Calculations on TiSTe (P3m1) with rVV10 (remark: without LO-TO splitting) yield an ω_max(Γ) of 330 cm⁻¹.
Calculations on ZrO2 (P42/nmc) with PBEsol (remark: without LO-TO splitting) yield an ω_max(Γ) of 642 cm⁻¹. Measurements on it find a highest zone-centre phonon of 648 cm⁻¹ (tetragonal, powder, Raman spectroscopy).
With PBE, we obtain for LiCo6P4 (P-6m2) a V/N of 11.2 Å^3/atom.
With PBEsol, we obtain for VWN2 (P-6m2) an E_form of -0.92 eV/atom.
Calculations on the magnesium zinc selenide MgZn2Se3 (P3m1) with HSE06@PBE yield a theoretical Eg of 2.35 eV.
Calculations on WMoS2Te2 (P-6m2) (+1.6% biaxial strain parallel to (0001)) with rVV10 yield a frequency of the lowest Γ-point optical mode (negative values denote imaginary frequencies) of 26.37 cm⁻¹.
With LDA, we obtain for Li2AuAs (Fm-3m) a DOS within ~0.2 eV of EF of 0.286 states/eV per atom and an average Fermi velocity of 9.527 10⁵ m/s.
With PBE, we obtain for the magnesium cadmium zinc selenide Mg2CdZn5Se8 (R3m) a V/N of 25.2 Å^3/atom.